Crystal & Symmetry & System & lab value & Method & Calculated E$_{g}$ [eV] \\
\hline
(10$\bar{1}$0)-oriented wurtzite zinc oxide surface & - & 8.4 Å slab & bulk ZnO (wurtzite, P63mc): band gap = 3.2 eV & HSE06@PBE & 2.69 \\
Ga$_{2}$AlN$_{3}$ & #156 & - & Ga2AlN3 (alloy, P63mc): band gap = 4.09 eV (film, photoluminescence peak) & DFT (LDA) & 2.48 \\
SnSi3SSe7 & P1 & - & - & DFT-HSE06 & 2.89 \\
Ti$_{2}$ZnSn & #47 & - & - & DFT-PBE & 0.00 \\
silver chloride (AgCl) & #186 & (10$\bar{1}$0) slab, 7.3 Å slab & bulk AgCl (phase not stated): band gap = 3.2 eV (50 K) & rSCAN & 1.86 \\
HfZrS$_{4}$ & #12 & isolated sheet, 1 monolayer & - & HSE06@PBE & 2.03 \\
(001)-oriented rock-salt scandium phosphide surface & #225 & 13.3 Å slab & bulk ScP (Fm-3m): band gap = 1.1 eV (p to d gap) & DFT-r2SCAN & 0.00 \\
MgCd$_{2}$ZnS$_{3}$O & #6 & - & - & DFT-PBE & 0.70 \\
(110)-oriented MoCoSi surface & #216 & 5.8 Å slab & - & DFT-PBEsol & 0.00 \\
PbSiGe$_{2}$ & #156 & - & - & optB88-vdW & 0.00 \\
S1 Se1 Te2 Zn4 & Pmm2, #25 & - & - & HSE06@PBE & 1.72 \\
Ge$_{2}$Al$_{2}$Se$_{5}$ & #164 & - & - & DFT (LDA) & 0.00 \\
lithium aluminate (LiAlO$_{2}$) & #92 & (001) slab, 6.3 Å slab & - & HSE06@PBE & 5.48 \\
(10$\bar{1}$0)-oriented wurtzite aluminum phosphide surface & #186 & 6.7 Å slab & bulk AlP (F-43m): band gap = 2.52 eV (0 K, indirect) & PBE0@PBE & 3.28 \\
WMoS$_{2}$Se$_{2}$ & #8 & isolated sheet, 1 monolayer & WMoS2Se2 (alloy, P63/mmc): optical gap = 1.74 eV (nanostructure, UV-Vis absorbance) & DFT (LDA) & 1.55 \\
Pb2TeSe & - & sheet & - & PBE0@PBE & 1.89 \\
thallium gallium telluride (TlGaTe$_{2}$) & #140 & - & band gap = 1.2 eV (indirect) & HSE06@PBE & 0.92 \\
(010)-oriented orthorhombic zinc monoantimonide surface & - & 7.7 Å slab & bulk ZnSb (orthorhombic Pbca): band gap = 0.53 eV & WC & 0.58 \\
wurtzite AlN & P63mc & (10-10) surface, 13.5 Å film & bulk AlN (wurtzite, P63mc): band gap = 6.0 eV (300 K) & PBE0@PBE & 4.65 \\
(110)-oriented Y$_{2}$PtZn surface & #123 & 5.0 Å slab & - & DFT-PBE & 0.00 \\
(001)-oriented fcc silver surface & - & 6.2 Å slab & bulk Ag (Fm-3m): band gap = 0 eV (a metal, no gap) & DFT-PBEsol & 0.00 \\
CuTe$_{2}$Cl & #14 & isolated sheet, 2L & bulk CuTe2Cl (P21/c): optical gap = 1.2 eV (single crystal, 298 K, spectral reflectance) & PBE+D3 & 0.45 \\
(110)-oriented RuNiAgAl$_{2}$ surface & #107 & 6.3 Å slab & - & DFT-PBE & 0.00 \\
YTi2Ga4 & I4/mmm & - & - & DFT-r2SCAN & 0.00 \\
Pb$_{4}$SO$_{3}$ & - & isolated sheet & - & HSEsol & 2.39 \\
Sn$_{3}$Ge$_{4}$C$_{3}$ & #8 & - & - & LAK & 0.00 \\
(11$\bar{2}$0)-oriented NaBeAs surface & #194 & 7.6 Å slab & - & SCAN & 2.03 \\
(11$\bar{2}$0)-oriented HfSiC$_{2}$ surface & #160 & 8.3 Å slab & - & HSE06@PBE & 1.42 \\
TiRuGe$_{2}$O$_{8}$ & #44 & - & - & DFT-PBEsol & 0.00 \\
RbTlO & #129 & - & - & LAK & 0.89 \\
(010)-oriented alpha-lead fluoride surface & #62 & 3.9 Å slab & bulk PbF2 (CaF2 type, Fm-3m): band gap = 5.0 eV (approximate) & HSE06@PBE & 5.98 \\
(100)-oriented orthorhombic zinc germanium nitride surface & - & 13.6 Å slab & ZnGeN2 (Pna21): band gap = 3.4 eV (vapor-liquid-solid grown, photoluminescence) & HSE06@PBE & 2.42 \\